Benchmark for BaGdCuTe3 (Cmcm)

Debye temperature: calculated: r2SCAN+rVV10 185 K | expt.: 183 K (calorimetric, T³ term of the low-temperature heat capacity)